| compound | symmetry | case | method | remark | result | lab value |
|---|---|---|---|---|---|---|
| trigonal Lu2O2S | No. 164 | - | HSE06 hybrid DFT | - | theoretical direct gap Eg,dir 4.250 eV | optical gap = 4.48 eV (at an unstated temperature, by diffuse reflectance, on a powder) |
| monoclinic Hg3In3AsP2Se3 | No. 8 | - | r2SCAN meta-GGA | - | formation energy from the elements -0.3 eV/atom | - |
| TaPd2 | Immm | - | HISS | without LO-TO splitting | highest-frequency Γ mode without LO–TO splitting 217 cm^-1 | - |
| orthorhombic Nb5Cr | No. 65 | - | PET-OMat-S (machine-learned potential) | - | softest optical mode frequency at q = 0 (negative if unstable) 117.2 cm^-1 | - |
| orthorhombic PdCu4In | No. 65 | - | HSE06 hybrid DFT | - | theoretical VBM–CBM gap 0.0 eV | - |
| rhombohedral Ta2V3W | No. 166 | - | DFT (PBEsol) | - | formation energy from the elements -0.1 eV/atom | - |
| orthorhombic SrPtO3 | No. 74 | -2% biaxial strain in the (100) plane | HSE06 hybrid DFT | - | distance from Pt to its farthest first-shell neighbor 2.017 angstrom; out-of-plane strain normal to (100) 1.762 % | - |
| tetragonal TiNbCoSi2 | No. 119 | at 7.5 GPa | HSE06 hybrid DFT | - | magnetic moment 0.5 μB/atom | - |
| monoclinic PbGeSn2S3Se | No. 6 | - | SOGGA | doubtful: differences from other cells or methods may come from unequal k-meshes, smearings or other settings; without LO-TO splitting | highest-frequency Γ mode without LO–TO splitting 232 cm^-1 | - |
| TiCoPtGa | I-4m2 | - | BLYP | without LO-TO splitting | highest-frequency Γ mode without LO–TO splitting 245 cm^-1 | - |
| rhombohedral SrIn2P2 | No. 166 | - | RPA@r²SCAN | - | formation energy from the elements -0.7 eV/atom | - |
| monoclinic CsHS | No. 11 | -1% biaxial strain in the (010) plane | r2SCAN meta-GGA | - | distance from S to its farthest first-shell neighbor 1.344 angstrom | - |
| CaSn2S3 | I4/mmm | - | r²SCANh | - | reflectivity R(λ = 589 nm) 43.70 %; n(589 nm) 4.397; 589 nm extinction coefficient 1.455; n(193 nm) 1.777; 193 nm extinction coefficient 1.910 | - |
| tetragonal Cs2SiCl4Br2 | No. 139 | - | DFT (PBEsol) | without LO-TO splitting | highest-frequency Γ mode without LO–TO splitting 412 cm^-1 | - |
| orthorhombic ZrGe | No. 62 | - | HSE03 | - | density of states within about 0.4 eV of the Fermi energy 0.257 states/eV per atom | - |
| tetragonal CaFeRuGe2 | No. 119 | - | optB86b-vdW | - | magnetic moment 0.4 μB/atom | - |